PtHg2 (space group P4/mmm, no. 123)
functional: SCAN
compressional wave velocity vp: 3.07 km s⁻¹
shear wave velocity: 1.36 km s⁻¹
TD: 159 K
experiment: Debye temperature 167 K (tetragonal, from two-phase Hg63Pt37 sample, Mössbauer recoil-free fraction)

Th3P4-type La3Se4
functional: r²SCAN
compressional wave velocity vp: 3.91 km s⁻¹

L10 iron platinum
functional: rev-vdW-DF2
compressional wave velocity vp: 4.80 km s⁻¹
shear wave velocity: 2.61 km s⁻¹
TD: 360 K
experiment: FePt (L1_0, P4/mmm): Debye temperature 340 K (correlated Debye model)

europium (space group Im-3m, no. 229)
functional: r²SCAN
compressional wave velocity vp: 2.19 km s⁻¹
shear wave velocity: 1.27 km s⁻¹
TD: 116 K
experiment: Eu (bcc, Im-3m): Debye temperature 127 K

YNi2B2C (space group I4/mmm)
functional: revTPSS
compressional wave velocity vp: 6.99 km s⁻¹
shear wave velocity: 3.59 km s⁻¹
TD: 539 K
experiment: Debye temperature 489 K (calorimetric, specific heat)

rocksalt sodium bromide (space group Fm-3m, no. 225)
functional: revPBE
compressional wave velocity vp: 3.16 km s⁻¹
shear wave velocity: 1.83 km s⁻¹
TD: 196 K
experiment: longitudinal speed of sound 3.33 km/s (NaCl structure, polycrystal, derived from elastic constants and density, VRH average), transverse speed of sound 1.912 km/s (NaCl structure, polycrystal, derived from elastic constants and density, VRH average), Debye temperature 225 K (cubic, single crystal)

LaIn3 (space group Pm-3m, no. 221)
functional: revPBE
compressional wave velocity vp: 3.34 km s⁻¹
shear wave velocity: 1.87 km s⁻¹
TD: 203 K
experiment: Debye temperature 168.5 K (calorimetric, from lattice specific heat above 20 K)

fluorite-type cobalt disilicide (space group Fm-3m, no. 225)
functional: vdW-DF2
compressional wave velocity vp: 6.42 km s⁻¹
shear wave velocity: 3.20 km s⁻¹
TD: 442 K
experiment: Debye temperature 520 K (calorimetric, low-temperature specific heat)